Calculated properties

Experiment gives O2Si (P3221) a volume of 12.55 Å³/atom (diffraction).
Task: estimate the r²SCAN result for tetragonal O2Si [P4_2/n, no. 86].
Answer: volume 10.3 Å³/atom